With r2SCAN meta-GGA, we obtain for IrPtAg2Al4 (P4mm) (-1.5% uniaxial strain along [100]) a lattice constant c of 14.39 Å, a density of 9.794 g/cm³, a mean distance to the nearest neighbour of 2.686 Å, a shortest distance from Al to its first shell of neighbours of 2.580 Å, a longest distance from Al to its first shell of neighbours of 3.173 Å and a mean transverse strain of 0.562 %.
Calculations on PbMg2Se2Te (Immm) (uniaxial strain ε = +2.25% along [001]) with DFT (PBEsol) yield a mean electron effective mass of 0.31 electron masses.
Calculations on In4Al3NSb6 (R3m) with r2SCAN meta-GGA yield a density of 5.111 g/cm³, a mean distance to the nearest neighbour of 2.606 Å, a lattice constant a of 4.376 Å, a lattice constant c of 75.51 Å and a mean distance from the Sb site to its 4 nearest neighbours of 2.731 Å.
With r2SCAN meta-GGA, we obtain for Y2OsPt3Si4 (P-4m2) a volume of 16.9 Å³ per atom.
Calculations on LaNiO3 (Imma) with DFT (PBEsol) yield a volume of 10.9 Å³ per atom. When LaNiO3 (R-3c) is measured, the volume is 11.25 Å³/atom (diffraction).
Calculations on Nb3Ni2Si3Ge (Cm) with DFT-LDA yield a density of states within about 0.2 eV of the Fermi level of 0.517 states/eV per atom.
With DFT (PBEsol), we obtain for delta′-NbN (P63/mmc) (-1.5% uniaxial strain along [11-20]) a density of states within about 0.2 eV of the Fermi level of 0.199 states/eV per atom, a mean Fermi velocity of 4.684 10⁵ m/s, an energy relative to the unstrained cell of 3.881 meV/atom and a uniaxial stress, positive in tension of -8.057 GPa.
With MACE-MPA-0 (machine-learned potential), we obtain for BaCa3Pd6Cu2 (R3m) (remark: without LO-TO splitting) a highest zone-center phonon frequency of 211 cm⁻¹.
With HSE06@PBE, we obtain for SnSi2O6 (C222) (external pressure of 5 GPa) a calculated band gap of 5.31 eV.
With r2SCAN meta-GGA, we obtain for LuTaN2 (P63/mmc) a formation energy of -1.74 eV per atom.
With DFT (PBEsol), we obtain for Cs4MoS4 (P-43m) a volume of 35.9 Å³ per atom.
With r2SCAN meta-GGA, we obtain for WTi2Se6 (P-31m) a reflectance at 589 nm of 47.70 %, a refractive index at 589 nm of 3.101, an extinction coefficient at 589 nm of 2.627, a refractive index at 193 nm of 1.340 and an extinction coefficient at 193 nm of 1.371.